triclinic Cs₄Bi₂O₅ (space group P1̄) by r2SCAN+rVV10 → magnetic moment 0.00 μB/atom
rhombohedral ScVC₂ (space group R3̄m) by r²SCAN → magnetic moment 0.00 μB/atom
orthorhombic Si₄ON₄H₂ (space group Cmc2₁) by r2SCAN+D4 → bulk modulus 57 GPa
cubic Sr₄AlTi₃O₁₂ (space group Im3̄m) by r²SCAN → bulk modulus 183 GPa
monoclinic NiAu₃₁Tl₁₅GeAs₄P₂₈ (space group Pm), (001) surface, slab: large by r²SCAN → adsorption energy of H by r2SCAN -0.01 eV
monoclinic PbY₈Ta₃O₂₁ (space group C2) by r2SCANh → computed band gap with spin-orbit coupling 1.68 eV, density 6.77 g/cm³, energy above competing phases 19 meV/atom
η-MgZn2 (space group P63/mmc) by r²SCAN → computed band gap 0.00 eV [measured: band gap = 0 eV (metallic, no gap)]
MgTi3N4 (space group Pm-3m) by r²SCAN → bulk modulus 270 GPa
orthorhombic Li₄CuGa₂SbS₈ (space group Pmn2₁) by r2SCAN+rVV10 → bulk modulus 47 GPa
MgZnBe2Te4 (space group C2221) by a search for surface states (r2SCAN+rVV10) (remark: may differ on a face or cut of like energy) → computed reach of empty surface states into the gap 0.01 eV, computed reach of filled surface states into the gap 0.00 eV, computed part of the gap that surface states fill 0.01 eV
triclinic RuP₄O₁₁ (space group P1̄) by r2SCAN+rVV10 → volume 12.7 Å³/atom
tetragonal Mn2B (space group I4/mcm) by r²SCAN → volume 9.2 Å³/atom [measured: volume = 9.29 Å³/atom (diffraction)]
orthorhombic LiBaAlTe₃ (space group Cmcm) by r²SCAN → density 4.81 g/cm³, energy above competing phases 67 meV/atom, cohesive energy 3.55 eV/atom
La2Zn2O2Te2Se (space group I-4m2) by r²SCAN → magnetic moment 0.00 μB/atom
tetragonal Sr₂NiTaO₆ (space group I4/m) by r²SCAN (remark: the magnetic order is undecided) → magnetic moment 0.10 μB/atom
monoclinic CuNbO₄ (space group P2/c) by r²SCAN → volume 10.5 Å³/atom
trigonal SiBCP (space group P3m1) by r²SCAN → formation energy -0.26 eV/atom
tetragonal Ta₂NbRe₂ (space group I4/mmm), (105) surface by r²SCAN → work function 4.74 eV
cubic antiperovskite Ca₃GeO (space group Pm3̄m) by r²SCAN → volume 20.8 Å³/atom [measured: volume = 21.14 Å³/atom (diffraction)]
tetragonal Mg₃Cd₃Te₂Se₄ (space group P4̄m2), neutral cadmium vacancy defect (Vac_Cd), cadmium chemical potential at its upper limit by r2SCAN+rVV10 → formation energy 3.84 eV
rhombohedral CaTi₄Sn₃O₁₂ (space group R3̄) by r²SCAN → density 4.19 g/cm³, energy above competing phases 72 meV/atom, cohesive energy 5.94 eV/atom
tetragonal W₉Au₆Si₁₆ (space group I4/mmm) by r²SCAN → shear modulus 126 GPa, Young's modulus 315 GPa
monoclinic Hf₈C₃N₂ (space group C2/m) by r²SCAN → formation energy -1.16 eV/atom
monoclinic Ti₁₈Ta₂O₄₁ (space group C2) by r2SCAN+U → formation energy -3.25 eV/atom